rock-salt BaTe, (110) slab, 14.7 Å film | HSEsol | calculated minimum direct band gap 2.042 eV
BAlAsBi [R3m] | DFT (LDA) | calculated minimum direct band gap 0.715 eV
RbScO2 [R-3m] | DFT (LDA) | calculated minimum direct band gap 3.565 eV
ordered Sb2Te1.5Se1.5 [Cm], (010) slab, 8.3 Å film | DFT (LDA) | calculated minimum direct band gap 0.726 eV
ordered InTe0.25Se0.25S0.5 [Cm], atomically thin sheet, 1 layer | r²SCAN+D3(BJ) | calculated minimum direct band gap 1.832 eV
ordered AlP0.6As0.4 [Imm2], (100) slab, 3.9 Å film | HSEsol | calculated minimum direct band gap 2.859 eV
ordered Si0.5Ge0.5O2 [Cmmm], (100) slab, 9.2 Å film | HSE06@PBE | calculated minimum direct band gap 4.222 eV
ordered GeSb2Se1.5Te2.5 [Cm], atomically thin sheet, 1 layer | DFT-r2SCAN | calculated minimum direct band gap 0.873 eV
SnO [Pnma], atomically thin sheet, 4 layers | DFT-HSE06 | calculated minimum direct band gap 3.050 eV; vs observed: bulk SnO (P4/nmm): smallest direct gap = 2.5 eV
SnSSe [P21/m], sheet, 1 layer | PBEsol+D3(BJ) | calculated minimum direct band gap 1.071 eV
ferroelectric LiNbO3 [R3c], (11-20) surface, 7.8 Å film | DFT-r2SCAN | calculated minimum direct band gap 3.443 eV; vs observed: bulk LiNbO3 (R3c): smallest direct gap = 3.8 eV (single crystal, optical absorption)
beta-Ge3N4 [P63/m] | DFT (LDA) | calculated minimum direct band gap 2.087 eV
In3GaSe4 [Cm], sheet, 2 layers | HSE06@PBE | calculated minimum direct band gap 1.700 eV
GaNbC2 [P63mc] | HSE06@PBE | calculated minimum direct band gap 1.762 eV
anhydrite II (CaSO4) | PBEsol+D3(BJ) | calculated minimum direct band gap 6.628 eV
MgSiO3, film, in (100) orientation,, about 12 Å thick (on the ordered crystal's own axes), with S for the outermost O | vdW-DF-C09 | calculated minimum direct band gap 2.525 eV
ordered In0.5Ga0.25Al0.25P [Cm], (010) slab, 8.0 Å film | DFT-r2SCAN | calculated minimum direct band gap 1.964 eV
δ-GaSe [P63mc], atomically thin sheet, 3 layers | HSE06@PBE | calculated minimum direct band gap 2.139 eV; vs observed: GaSe (P63mc): band gap = 3.0 eV (film, 2 layers, 77 K, scanning tunnelling spectroscopy)
ordered Ga0.8Al0.2As [Cm], (11-20) slab, 4.0 Å film | HSE06@PBE | calculated minimum direct band gap 2.505 eV; vs observed: Ga0.8Al0.2As (alloy, F-43m): band gap = 1.76 eV (film, low temperature, -400 mV bias, photocurrent onset)
TiSiO4 [Cmmm], (100) surface, 15.6 Å film | DFT-HSE06 | calculated minimum direct band gap 2.473 eV
B1 MgSe, (110) slab, 9.7 Å film | HSE06@PBE | calculated minimum direct band gap 1.647 eV; vs observed: bulk MgSe (zinc blende, F-43m): band gap = 4.05 eV (300 K)
Na3HF2 [C2/m], (100) slab, 15.1 Å film | DFT-PBE | calculated minimum direct band gap 3.634 eV
ZnTe, film, in (10-10) orientation,, about 11 Å thick | HSE06@PBE | calculated minimum direct band gap 2.563 eV
In2AlSb3 [I-4m2] | HSE06@PBE | calculated minimum direct band gap 0.870 eV
ordered LiTa0.5Nb0.5O3 [R-3], (11-20) slab, 5.2 Å film | DFT-PBE (remark: doubtful: the cells may differ in a second way, such as a distortion that only some of them made, so their differences needn't come from the stated change) | calculated minimum direct band gap 3.648 eV
Pd3P2S8 [P-3m1], sheet, 3 layers | HSE06@PBE | calculated minimum direct band gap 2.806 eV
SnSi2C3 [Imm2] | HSE06@PBE | calculated minimum direct band gap 1.987 eV
FeTeSe [Pmn21] | DFT-HSE06 | calculated minimum direct band gap 1.473 eV
NaCl-type SrO | DFT-r2SCAN | calculated minimum direct band gap 3.777 eV; vs observed: smallest direct gap = 5.79 eV (NaCl structure, 2 K, at X)
InBAlAs3 [Imm2] | revPBE+D3(BJ) | calculated minimum direct band gap 0.292 eV
CdZnSSe [R3m], (11-20) surface, 10.0 Å film | DFT-r2SCAN | calculated minimum direct band gap 1.976 eV; vs observed: Cd0.5Zn0.5S0.5Se0.5 (wurtzite, P63mc): band gap = 2.43 eV (film, 300 K, optical transmission)
ordered Sn0.25Si0.75 [R3m] | HSE06@PBE | calculated minimum direct band gap 0.810 eV